Simulation summary

CdZnSn2As4 [I-4]
functional: revPBE0
calculated band gap: 1.01 eV

AuIn8 [I4/mmm]
functional: HISS
calculated band gap: 0.00 eV

CaCu2Al [R3m], (11-20) surface, 6.3 Å thick layer
functional: HSE12s
calculated band gap: 0.00 eV

FeIr5In4 [P4/mmm], (101) surface, 11.9 Å thick layer
functional: HSE06
calculated band gap: 0.00 eV

Li5AgO4 [C2/m]
functional: GW (G0W0@r2SCAN)
calculated band gap: 3.78 eV

Ca2CuNiSi4 [Imm2]
functional: SOGGA
calculated band gap: 0.00 eV

MnFeSn4 [I422], (100) surface, 12.9 Å thick layer
functional: HSE06
calculated band gap: 0.00 eV

Pd2P [Cmc21], (010) surface, 8.3 Å film
functional: HSE06
calculated band gap: 0.00 eV

Sc2RuSn, (110) film, about 9 Å thick (on the ordered crystal's own axes), with Ni for the outermost Ru
functional: HSE06
calculated band gap: 0.00 eV

cotunnite PbCl2 [Pnma], (001) surface, 5.0 Å thick layer
functional: HSE06
calculated band gap: 3.46 eV
expt.: PbCl2 (Pnma): band gap 4.86 eV (probably a direct gap, at an unstated temperature, from optical spectra, on microcrystals embedded in NaCl)

Rb2Li2SiO4 [P-1]
functional: HSE06
calculated band gap: 5.78 eV

YSc2Pd4Zn [R-3m], (11-20) surface, 6.8 Å film
functional: HISS
calculated band gap: 0.00 eV

Ba3Os2RuRh3P6 [F222]
functional: PBEsol
calculated band gap: 0.00 eV

MgScPt [Pnma], (001) surface, 12.4 Å film
functional: PBEsol
calculated band gap: 0.00 eV

Zr3NbC2N2 [R-3m], (11-20) surface, 4.8 Å thick layer
functional: HSE12
calculated band gap: 0.00 eV

SrCuGaSi2 [I-4m2], (100) surface, 6.4 Å thick layer
functional: HSEsol
calculated band gap: 0.00 eV

Mg3YLu3Co2 [Pm]
functional: AM05
calculated band gap: 0.00 eV

Ba2Y2SbAs [Cmcm]
functional: PBEsol
calculated band gap: 0.00 eV

HfTi2VSe8 [P2/m]
functional: HSE06+D3(BJ)
calculated band gap: 0.00 eV

AgCuO2 [P2_1/c], (001) surface, 9.6 Å thick layer
functional: HISS+SOC
calculated band gap: 0.00 eV

Cu3Sn2Bi [P6_3/mmc], (10-10) surface, 10.9 Å thick layer
functional: r2SCAN
calculated band gap: 0.00 eV

Ir2ZnAl [Fm-3m], (110) surface, 10.6 Å thick layer
functional: HSE06
calculated band gap: 0.00 eV

ordered Pt3Al0.5In0.5 [Fm-3m]
functional: LDA
calculated band gap: 0.00 eV

CsTiTe2 [C2/c]
functional: PBE0
calculated band gap: 2.65 eV